Calculated properties

MoPt3 in I4/mmm by LDA → V/N 14.7 Å³/atom
Br6 Sr1 Th1 in R3̄, #148 by PBEsol → V/N 36.6 Å³/atom
Al7 P4 Sb3 in R3m, #160 by PBEsol → V/N 23.9 Å³/atom
SrMg2Bi2 in I4/mmm, -2% biaxial strain in the (001) plane by SevenNet-l3i5+D3(BJ) (machine-learned potential) → V/N 29.7 Å³/atom
Se in C2/m, at 3 GPa by HSE06+D3(BJ) → V/N 23.4 Å³/atom; vs measured: Se (P21/c) at ambient pressure: volume = 28.47 Å³/atom (173 K, diffraction)
CuPtF6 in R-3 by r2SCAN+rVV10 → V/N 11.7 Å³/atom; vs measured: CuPtF6 (P-1): volume = 12.28 Å³/atom (diffraction)
Zr2AgIn in Cmmm by HSE06 → V/N 20.8 Å³/atom
Ag1 La1 Te1 in P4/nmm, #129 by PBEsol → V/N 28.2 Å³/atom
Ag3 Al1 B8 in P6/mmm, #191 by MACE-MPA-0 (machine-learned potential) → V/N 9.8 Å³/atom
L10 PtPd in P4/mmm, #123 by PBEsol → V/N 14.9 Å³/atom
InAlGa2As2Sb2 in Pm by HSE06 → V/N 27.2 Å³/atom
K4 Sb2 Zn1 in R3̄m, #166, (101̄0)-plane biaxial strain: -2% by PBEsol → V/N 40.4 Å³/atom
Hf1 O8 P2 Sr1 in P3̄m1, #164 by TM → V/N 13.8 Å³/atom
C1 Si1 Sn1 in Imm2, #44, (001)-plane biaxial strain: +1.2% by r2SCAN → V/N 17.4 Å³/atom
Ga2 Na2 O2 S1 Se1 in Pm, #6, (001)-plane biaxial strain: -2% by MACE-MPA-0 (machine-learned potential) → V/N 19.3 Å³/atom
YTaN2O in Pmc21 by PBEsol → V/N 12.4 Å³/atom